Formula	Space group	System	Functional	Remark	Result	experimental value
SnS2	R-3m	-	r2SCAN+rVV10	-	density 3.932 g/cm³; mean distance to the nearest neighbour 2.569 Å; lattice constant a 3.651 Å; mean distance from the Sn site to its 6 nearest neighbours 2.569 Å	SnS2 (hexagonal, P-3m1): density = 4.51 g/cm³
ZrTiPd2Si4	Pm	-	WC	-	density of states within about 0.2 eV of the Fermi level 0.413 states/eV per atom	-
Ga8Ni3CoSc4	Cm	-	DFT-HSE06	-	volume 15.4 Å³/atom	-
TiIrScSi2	C2/m	-	DFT-PBEsol	-	density of states within about 0.2 eV of the Fermi level 0.469 states/eV per atom	-
In4Ga2P5As	P3m1	-	DFT-HSE06	-	computed band gap 0.94 eV	-
V2Ti3	R-3m	-	r2SCAN+rVV10	-	density of states within about 0.2 eV of the Fermi level 1.517 states/eV per atom	-
Cs2NiCl5	P4/mmm	-	DFT-PBEsol	-	volume 30.9 Å³/atom	-
VZr8	I4/mmm	-	DFT-PBEsol	-	density of states within about 0.2 eV of the Fermi level 1.556 states/eV per atom	-
C8H7BrO2Ru	P-1	-	PET-MAD-S 1.6+D3(BJ) (machine-learned potential)	-	volume 11.8 Å³/atom	volume = 12.71 Å³/atom (298 K, diffraction)
In3TiCu2O6	C2/m	-	EV93	-	computed band gap 0.00 eV	-
AuMn4C2As	P-6m2	-	DFT-PBEsol	-	formation energy -0.10 eV/atom	-
Ca2Zn4S5Te	P3	-	DFT-PBEsol	-	mean electron effective mass 0.17 m_e	-
MnOs6Al5	Cmmm	-	DFT-r2SCAN	-	density of states within about 0.4 eV of the Fermi level 0.544 states/eV per atom; spin polarisation near the Fermi level 2.54 %; largest spin moment on one atom 2.693 μB	-
Ir4La2GeSi3	P-4m2	-	AM05	doubtful	density of states within about 0.2 eV of the Fermi level 0.577 states/eV per atom	-
TiO	P-62m	+1.5% biaxial strain in the (0001) plane, other dimensions held	DFT-r2SCAN	-	mean distance to the nearest neighbour 2.027 Å; shortest distance from Ti to its first shell of neighbours 1.982 Å; longest distance from Ti to its first shell of neighbours 2.116 Å	-
Pd5Ru	C2/m	-	DFT-r2SCAN	-	shortest distance from Pd to its first shell of neighbours 2.687 Å; longest distance from Pd to its first shell of neighbours 2.782 Å	-
CdLi2Te2	P21/m	0.5 GPa	DFT-r2SCAN	-	mean electron effective mass 0.33 m_e	-
GeBi2Se4	-	two-dimensional crystal	DFT-r2SCAN	-	computed smallest direct gap 0.624 eV	-
Ba3SnO5	P-43m	-	DFT-PBEsol	doubtful: the cell is unstable against strain in DFT	longitudinal speed of sound in a polycrystal 3.890 km/s; transverse speed of sound in a polycrystal 1.319 km/s; elastic Debye temperature 164.2 K	-
La3Fe2Ge4	C2/m	+3.6% shear strain between [100] and [010]	DFT-PBEsol	-	mean distance to the nearest neighbour 2.578 Å; shortest distance from Ge to its first shell of neighbours 2.330 Å; longest distance from Ge to its first shell of neighbours 2.371 Å	-
TlCs4As3	Pmm2	-	PET-MAD-S 1.6 (machine-learned potential)	without LO-TO splitting	highest zone-center phonon frequency 184 cm-1	-
CdZnMg4O6	C2	uniaxial [010] strain of -1%	DFT-HSE06	-	computed band gap 3.66 eV	-
AlNaTe2	I-42d	-	DFT-r2SCAN	-	lowest optical phonon at the zone centre (negative if imaginary) 40.10 cm⁻¹	-
Sn2Ag3Pd4	C2/m	-	DFT-r2SCAN	-	density of states within about 0.2 eV of the Fermi level 0.277 states/eV per atom	-